When bulk Au (phase not stated) is measured, the band gap is 0 eV (a metal, no gap). Calculations on the Au (110) surface [Im-3m] (9.2 Å thick film) with DFT-LDA yield a computed bandgap of 0.00 eV.
When LiCl (Fm-3m) is measured, the optical gap is 8.6 eV (lowest absorption peak). Calculations on rock-salt LiCl [Fm-3m] with PBE+D3(BJ) yield a computed bandgap of 6.72 eV.
With PBEsol+D3(BJ), we obtain for Bi on the Se site (Bi_Se) in CdBeSeTe [P3m1] (1 in every 9 substituted) (remark: doubtful: it includes the strain energy of another functional's geometry) a substitutional energy of 2.92 eV.
Calculations on a thin (110)-oriented layer of CsCl (with a thickness of about 14 Å) with DFT (PBEsol) yield a computed minimum vertical band gap of 4.497 eV.
With PET-MAD-S 1.6 (machine-learned potential), we obtain for the AlHfN2F (11-20) surface [P-6m2] (6.6 Å thick film) an E_surf of 1.27 J m⁻².
With DFT (PBE), we obtain for the Sc2CSe (11-20) surface [P3m1] (5.7 Å thick film) a VBM depth below vacuum of 3.66 eV.
Calculations on the (100) surface of FeCoB2 [Pmn21] (6.0 Å film) with DFT (PBEsol) yield a net magnetization of 0.29 μB per atom.
With DFT (PBE), we obtain for a neutral interstitial H atom (H_i) in MgZnO2 [P3m1] (36 atoms per supercell, pure elements as reference) a defect formation enthalpy ΔH_f of 1.57 eV.
With WC, we obtain for a neutral H-site vacancy (V_H) in fluorite-type NbH2 [Fm-3m] (48 atoms per supercell) a D(E) averaged from about 0.4 eV below to about 0.4 eV above E_F of 0.350 states/eV per atom.
Calculations on a nanosheet of PbBrI [R3m] (2 ML) with vdW-DF-cx (remark: doubtful) yield an electron affinity of 4.37 eV.
Calculations on S on the Br site (S_Br) in Tl3ClBr2 [P-6m2] (1 in every 8 substituted) with DFT (PBEsol) (remark: doubtful: the moment doesn't fit the electron count, so bands are partly filled on this k-mesh) yield a net spin magnetisation per cell of 0.656 μB and a largest local spin magnetic moment μ_spin of 0.148 μB.
Calculations on ZrTiGe2Si2 [F222] with DFT (PBEsol) yield a D(E) averaged from about 0.4 eV below to about 0.4 eV above E_F of 0.359 states/eV per atom.
When undoped CoCr2O4 (Fd-3m) is measured, the band gap is 2.5 eV (single crystal, 10 K, optical conductivity onset from reflectivity). Calculations on a neutral Co-site vacancy (V_Co) in cochromite (CoCr2O4) (28 atoms per supercell) with r2SCAN0 yield a computed largest energy gap near the Fermi level of 3.317 eV, a computed gap between the highest occupied and lowest unoccupied levels of 0.000 eV, a net spin magnetisation per cell of 13 μB and a largest local spin magnetic moment μ_spin of 2.848 μB.
With SevenNet-l3i5 (machine-learned potential), we obtain for WMoRu6 [P-6m2] an elastic stiffness c44 of 66.46 GPa and a Poisson's ratio (Hill) of 0.385.
With SevenNet-0 (machine-learned potential), we obtain for Ni2Cu2AlIn3 [I4mm] an average volume per atom of 15.5 Å³/atom.
With DFT (PBEsol), we obtain for the W2Re (001) surface [Fmmm] (13.3 Å thick film) a D(E) averaged from about 0.2 eV below to about 0.2 eV above E_F of 0.936 states/eV per atom.
Calculations on a neutral Mg-site vacancy (V_Mg) in dolomite CaMgC2O6 (40 atoms per supercell) with DFT (PBEsol) yield an average outward movement of the atoms coordinating the defect site of 0.165 Å and a maximum host-atom displacement of 0.192 Å.
With revPBE, we obtain for SrTiTe3 [P63/mmc] a D(E) averaged from about 0.4 eV below to about 0.4 eV above E_F of 0.490 states/eV per atom.
With PBE+D3(BJ), we obtain for a nanosheet of Pt3S2Se4 [C2/m] (2 ML) a mean NN distance of 2.450 Å, a thickness excluding van der Waals radii of 7.639 Å and an average interlayer spacing of 4.961 Å.
With WC, we obtain for AlV2Re [Fm-3m] a D(E) averaged from about 0.4 eV below to about 0.4 eV above E_F of 1.140 states/eV per atom.
Calculations on ScSnGeSbSe3S2 [P3m1] with rVV10 yield an energy of mixing ΔE_mix (reference states: ScSnGeSbSe5 and ScSnGeSbS5, both in space group P3m1) of 32.13 meV per atom.
Calculations on the In3GaAlP5 (11-20) surface [R3m] (4.0 Å thick film) with DFT (r2SCAN) yield an electron affinity of 3.57 eV.
Calculations on a nanosheet of Bi2Sb2Se3Te3 [Cm] (2 ML) with r2SCAN+D3(BJ) yield a computed minimum vertical band gap of 0.487 eV.
Calculations on the FeSi-type AuBe (001) surface (4.7 Å thick film) with r2SCAN+D3(BJ)-ATM yield a work function Φ of 4.73 eV.
With PW91, we obtain for γ-Ni2SiO4 a net magnetization of 0.57 μB per atom.
Calculations on the β-Ga2Se3 (010) surface (17.5 Å thick film) with SevenNet-0 (machine-learned potential) yield an E_surf of 0.22 J m⁻².
With DFT (PBE), we obtain for RuNiGeSi [P2_1] an E_f of -0.42 eV/atom.
Calculations on Bi on the Te site (Bi_Te) (next to 1 Mo and 2 Re) in MoReS2Te2 [Imm2] (1 in every 8 substituted) with DFT (PBEsol) yield a D(E) averaged from about 0.4 eV below to about 0.4 eV above E_F of 0.388 states/eV per atom.
Calculations on a nanosheet of WMoO6 [Amm2] (2 ML) with DFT-LDA (remark: doubtful) yield a work function Φ of 8.28 eV.
Calculations on a nanosheet of VPBr [P6_3mc] (number of layers: 1) with PBE+D3(BJ) yield a D(E) averaged from about 0.2 eV below to about 0.2 eV above E_F of 0.838 states/eV per atom, a spin polarization around the Fermi energy of -29.77 % and a largest local spin magnetic moment μ_spin of 0.276 μB.
Calculations on Fe substituting for Cd in Cd4SeS3 [P-43m] (1 in 16) with DFT (PBEsol) yield a cell parameter a of 5.849 Å, an average nearest-neighbor distance at the 4-coordinate dopant site of 2.341 Å and a relative change in mean atomic volume of -1.611 %.
Calculations on the SnHfO4 (110) surface [I4_1md] (7.3 Å thick film) with DFT (PBE) yield a computed bandgap of 2.27 eV.